Calculated properties

ZrMoS4 (space group P-6m2, hexagonal), -2.4% (0001) biaxial strain by GFN1-xTB (tight binding) (remark: doubtful: it relaxed to a cell whose proportions differ from the given one's by over 8%) => lowest optical-branch frequency at the BZ center (negative for an imaginary mode) 23.47 cm-1
SnSb2S2Te2, sheet, +4% biaxial strain in its plane by PBE => nearest-neighbor distance averaged over all atoms 2.933 Å, thickness excluding van der Waals radii 9.844 Å, shortest Sn–neighbor distance in the first coordination shell 2.980 Å, longest Sn–X distance (X = first-shell neighbor) 3.253 Å
SnGeSi2O8 (space group C2), +2.4% biaxial strain in the (100) plane, other dimensions held by PBE => average electron effective mass 0.66 m_e
BaSrZrTiO6 (space group F-43m, cubic), pressure: 5 GPa by PBEsol => volume per atom 12.9 Å³/atom
ZrTi3Si3Ge (space group Pm, monoclinic), -0.75% (010) biaxial strain by PET-OMAD-S (machine-learned potential) => energy relative to the unstrained structure 1.452 meV per atom, average of the two in-plane principal stresses (tension taken as positive) -1.967 GPa
ZnSiSe3 (space group Cm, monoclinic), pressure: 0.5 GPa by r2SCAN+rVV10 => calculated smallest direct gap 0.763 eV
Pb2SnTiO6 (space group Pmm2, orthorhombic), +1.6% (001) biaxial strain, out-of-plane dimension fixed by LDA (remark: doubtful) => harmonic average of the effective mass of holes over crystal directions 0.689 m_e
CsAgO (space group I4/mmm, tetragonal), initial structure: I4/m by PW91 => ΔE (vs. I4/mmm phase) 0.00 meV per atom
HfTaC2 (space group P4/mmm), at 20 GPa by PBE => calculated band gap 0.00 eV
Li3Zr2Ir3B (space group R3m, rhombohedral), -0.75% axial strain in the [0001] direction by PBEsol => volume per atom 13.7 Å³/atom
Cd3BiNAs2 (space group P-6m2, hexagonal), pressure: 3 GPa by r2SCAN => volume strain ε_V -4.527 %
SnGe2Si3N8 (space group C2, monoclinic), -2.4% (001) biaxial strain, out-of-plane dimension fixed by r2SCAN => calculated smallest direct gap 3.241 eV
NiCo2Se4 (space group Fd-3m), -3% biaxial strain in the (001) plane by PBEsol => volumetric mass density 7.361 g/cm3, nearest-neighbor distance averaged over all atoms 2.256 Å, shortest Ni–neighbor distance in the first coordination shell 2.233 Å, longest Ni–X distance (X = first-shell neighbor) 2.233 Å, strain along the (001) plane normal 2.862 %
Li4Cl3Br (space group Cmmm, orthorhombic) by vdW-DF2 (remark: without LO-TO splitting) => top zone-centre optical mode 405 cm-1
CsScSeTe (space group Pmm2, orthorhombic) by PBE (remark: doubtful) => harmonic average of the effective mass of holes over crystal directions 0.915 m_e
K4CuAlF8 (space group C2/m), -2% biaxial strain in the (001) plane by PBEsol => volume per atom 15.2 Å³/atom
Co4Cu (space group Cm, monoclinic), -3% axial strain in the [100] direction by PBEsol => near-Fermi-level density of states (DOS, window half-width ≈ 0.2 eV) 0.968 states/eV per atom, spin polarization near the Fermi level -64.77 %, largest single-site spin moment (m_max) 1.547 μB, uniaxial tensile stress (negative in compression) -8.032 GPa
GeSiO4 (space group C2), -2.4% biaxial strain in the (001) plane by HSE06@PBE => calculated band gap 6.09 eV
TlAlNP (space group R3m, rhombohedral) by PET-OMAD-S (machine-learned potential) => E_form -0.19 eV per atom
Ga2PAs (space group Pmn21, orthorhombic), +1% (001) biaxial strain by HSE06@PBE => calculated smallest direct gap 1.834 eV [experiment: GaP0.5As0.5 (alloy, F-43m): smallest direct gap = 2.04 eV (polycrystal, 1e+17 carriers per cm³, 300 K, electroreflectance)]
Cs2Ni3P2I2 (space group Fmm2, orthorhombic) by PBEsol => volume per atom 28.4 Å³/atom
SrLuCuS3 (space group Cmcm, orthorhombic) by PBE => average electron effective mass 0.61 m_e
Al3PSb2 (space group Imm2, orthorhombic) by PBEsol => modulus of rigidity (Hill average) 33.11 GPa, polycrystalline Young's modulus (Hill) 84.42 GPa, polycrystalline Poisson's ratio ν (Hill average) 0.275, H_V (empirical estimate) 5.000 GPa, isotropic aggregate V_P 5.310 km/s
FeSi-type osmium monosilicide by PET-OMat-S (machine-learned potential) => volume per atom 13.8 Å³/atom [experiment: volume = 13.22 Å³/atom (diffraction)]